First-principles data

When ordered Ge0.3Si0.7 (Cm) (-2.4% uniaxial strain along [010]) is calculated with GFN1-xTB (tight binding) (remark: doubtful: the gap is so narrow that the bands may be crossed or inverted), the computed E_g^dir is 0.475 eV. When cubic CsPbF3 (Pm-3m) is calculated with HSE06@PBE, the computed E_g^dir is 3.663 eV. When 14H-SiC (P3m1) (+3% biaxial strain in the (0001) plane, other dimensions held) is calculated with DFT-PBEsol, the computed E_g^dir is 2.788 eV. Measurements on unstrained SiC (cubic, F-43m) find a smallest direct gap of 6.0 eV (300 K). We ran HSE06@PBE on α-LiFeO2-type LiInO2 (-2.4% biaxial strain in the (001) plane) and found that its computed E_g^dir is 4.132 eV. We ran MS2 on WO2 (R3m) and found that its computed E_g^dir is 1.604 eV. When CsKCl2 (R-3m) is calculated with PBE0@PBE, the computed E_g^dir is 7.112 eV. We ran DFT-HSE06 on SnSi3O8 (C2) and found that its computed E_g^dir is 5.412 eV. When ordered Mg0.5Zn0.5O (R3m) (-2.25% biaxial strain in the (10-10) plane, other dimensions held) is calculated with HSE06@PBE, the computed E_g^dir is 3.580 eV. Experiment gives Mg0.5Zn0.5O (alloy, P63mc) a band gap of 4.5 eV (film). We ran PBE0@PBE on ordered Ga0.2Al0.8P (Cm) (-2% biaxial strain in the (001) plane) and found that its computed E_g^dir is 3.466 eV. When β-tridymite SiO2 (P63/mmc) is calculated with DFT-PBEsol, the computed E_g^dir is 5.484 eV. Experimentally, SiO2 (P42/mnm) has an optical gap of 8.75 eV (single crystal, 290 K, optical absorption threshold). We ran DFT-PBE on Pb2ZrTiO6 (P4/mmm) (on the lattice of Ca2ZrTiO6) and found that its computed E_g^dir is 1.666 eV. We ran WC on Ba2SrTi3O9 (Amm2) and found that its computed E_g^dir is 2.327 eV. We ran DFT-PBE on ordered Cd0.5Zn0.5Te (P3m1) (at 6 GPa) and found that its computed E_g^dir is 1.006 eV. We ran DFT-r2SCAN on Sr3HfZr2O9 (P4/mmm) (+2% uniaxial strain along [001]) and found that its computed E_g^dir is 4.249 eV. When a 2D slab of ZrS2 is calculated with WC, the computed E_g^dir is 1.588 eV. We ran PBE+D3(BJ) on 4H-SnSe2 (-4.5% biaxial strain in the (0001) plane, other dimensions held) (remark: doubtful: the gap is so narrow that the bands may be crossed or inverted) and found that its computed E_g^dir is 0.459 eV. As measured, SnSe2 (phase not stated) has a smallest direct gap of 1.97 eV (single crystal, 77 K, allowed direct transitions, n-type, optical absorption).